DFT (PBEsol) gives GaAlP2 [Pmc21] a volume of 20.3 Å³/atom.
DFT (PBE) gives indium monochloride [P2$_1$/m, #11] a volume of 31.3 Å³/atom. Experiment gives InCl (P213) a volume of 29.56 Å³/atom (diffraction).
PET-MAD-S 1.6 (machine-learned potential) predicts that hexagonal WSi2 [P6222] has a volume of 13.3 Å³/atom. In the lab, WSi2 (I4/mmm) shows a volume of 13.48 Å³/atom (diffraction).
DFT (PBEsol) gives cadmium hafnate [C2/m, #12] (remark: doubtful) a volume of 13.6 Å³/atom.
DFT (PBE) gives lithium thioantimonate(III) [R$\bar{3}$, #148] a volume of 20.8 Å³/atom.
DFT-LDA gives ordered Sn$_{0.5}$Si$_{0.5}$ [I$\bar{4}$m2, #119] a volume of 21.0 Å³/atom.
DFT (PBEsol) predicts that L12 MnNi$_3$ [Pm$\bar{3}$m, #221] has a volume of 10.8 Å³/atom. Experiment gives it a volume of 11.60 Å³/atom (diffraction).
PET-OMAD-S (machine-learned potential) predicts that Hf3W3Sb2 [R32] has a volume of 18.3 Å³/atom.